DFT results

At the HISS level, a (11-20)-oriented InAlAsSb surface in R3m (6.5 Å film) shows a valence band maximum below the vacuum level of 5.5 eV.
At the r²SCAN+D3(BJ) level, a sheet of NbSe2IBr in P-1 (2 layers) shows an electron band mass of 1.11 m_e.
At the HSE12s level, Li3LaAs2 in P-3m1 shows a calculated E_gap of 0.8 eV.
At the PBEsol level, a (11-20)-oriented KUF₆ surface in R-3 (11.5 Å film) shows a valence band maximum below the vacuum level of 6.0 eV.
According to N12-SX, ordered In₀.₂₅Al₀.₇₅As in P3m1 has a calculated smallest direct gap of 1.985 eV.
At the r²SCANh level, a Cu-for-Ca substitution in monoclinic CaGe₂O₅ (1 in 4) (remark: doubtful) shows a calculated widest gap in the density of states around E_F of 2.812 eV.
At the HSE06 level, a neutral Zn-on-Pt antisite in PtCu3Zn4 in Pmma (32-atom cell) shows a density of states within about 0.4 eV of the Fermi energy of 0.227 states/eV per atom.
At the SOGGA level, a (010)-oriented Zn₅SSe₂Te₂ surface in Cm (8.2 Å film) shows a calculated E_gap of 1.8 eV.
According to r²SCAN+D3(BJ), an isolated sheet of Ge₃AsP₂ in C2/m (2 layers) has a hole conductivity effective mass (directional harmonic mean) of 1.175 m_e.
At the HSE06 level, a (10-10)-oriented Y₃Sb₂S surface in P-3m1 (10.8 Å film) shows a calculated E_gap of 0.0 eV.
According to PBEsol, a slab model of the (101) surface of Ti₃RuZn₂ (about 9 Å thick ({310} on the underlying cubic axes), with Nb for the outermost Ti) has a work function of 4.2 eV.
According to rev-vdW-DF2, a (100)-oriented CaPtAl surface in P4/nmm (10.5 Å film) has a density of states within about 0.2 eV of the Fermi energy of 0.583 states/eV per atom.
According to optPBE-vdW, Cs₂TlH₃F₆ in C2/m (remark: doubtful: it includes the strain energy of another functional's geometry) has a ΔE_f of -2.2 eV/atom.
According to r²SCAN, WVO4 in Pmn21 has a ΔE_f of -2.4 eV/atom.
According to r²SCAN, a Sr-for-K substitution in Rb₃KAg₂Sb₂ in Pm (1 in 4) has an a-axis length of 6.605 Å, a b of 6.443 Å, a c-axis length of 7.169 Å, an average distance from the dopant site to its 15 nearest neighbors of 4.028 Å and a per-atom volume change ΔV/V_0 of -0.633 %.
At the HSE06 level, a neutral Se-site vacancy in germanium diselenide (GeSe₂) in I-42d (30-atom cell, Ge-rich) (remark: doubtful: it includes the strain energy of another functional's geometry) shows a defect formation enthalpy ΔH_f of 1.0 eV.
According to r²SCAN, a C-for-Zn substitution in cubic zinc telluride (1 in 16) has an a-axis length of 6.080 Å, an average distance from the dopant site to its 4 nearest neighbors of 2.454 Å and a per-atom volume change ΔV/V_0 of -1.625 %.
At the PBEsol level, BaSe2S in P-421m shows an electron band mass of 0.40 m_e.
According to BEEF-vdW, FeCo₄Pd₃ in Pm has a density of states within about 0.4 eV of the Fermi energy of 1.041 states/eV per atom, a spin polarisation in the vicinity of the Fermi level of -72.90 % and a largest local spin magnetic moment μ_spin of 2.919 Bohr magnetons.
In experiments on CaWO4 (I41/a), the volume is 13.03 Å³/atom (diffraction). At the MACE-MPA-0 (machine-learned potential) level, calcium tungstate (CaWO₄) in P2/c shows a volume per atom of 14 Å³ per atom.
According to optPBE-vdW, the (100) surface of SrPdSi3 in I4mm (10.7 Å film) (remark: doubtful: it includes the strain energy of another functional's geometry) has a surface energy per unit area of 0.9 J m⁻².
According to PBEsol, Cd₂SnSe₃S in Cm has an electron band mass of 0.14 m_e.
At the HSE06 level, a (11-20)-oriented In₂GeSTe₂ surface in P3m1 (6.2 Å film) shows a valence band maximum below the vacuum level of 4.3 eV.
According to LDA, HfZr2S3Se3 in R3 has an electron band mass of 0.55 m_e.
According to r²SCAN+rVV10, Lu substituting for Zr in ZrV2O7 in Pa-3 (1 in 4) has a net μ_spin per cell of 1 Bohr magnetons and a largest local spin magnetic moment μ_spin of 0.062 Bohr magnetons.
At the HSE03 level, L12 Ni₃Sn in Pm-3m shows a density of states within about 0.4 eV of the Fermi energy of 0.552 states/eV per atom.
According to r²SCAN+rVV10, a neutral Al vacancy in TiCoAl in Cmcm (36-atom cell, from the pure elements) has a defect formation enthalpy ΔH_f of 3.3 eV.
At the LDA level, Hf₂TaRh₃Zn₆ in Cmm2 (remark: doubtful: it includes the strain energy of another functional's geometry) shows an excess enthalpy over a mechanical mixture of P4mm TaRhZn₂ and P4mm HfRhZn₂ of 5.679 meV/atom.
At the HISS level, a (110)-oriented Sc₅Co₄Cu surface in P4/mmm (4.3 Å film) shows a work function of 3.0 eV.
At the HSE06 level, the (001) surface of Ta6Nb5 in C2/m (18.5 Å film) (remark: doubtful: it includes the strain energy of another functional's geometry) shows a surface energy per unit area of 2.8 J m⁻².
According to r²SCAN+SOC, a Sb-for-P substitution in BaGaP₂O₈ in P-3 (1 in 6) has a density of states within about 0.4 eV of the Fermi energy of 0.681 states/eV per atom.
According to PBEsol, a (110)-oriented YRhPdZn surface in F-43m (9.1 Å film) has a work function of 3.6 eV.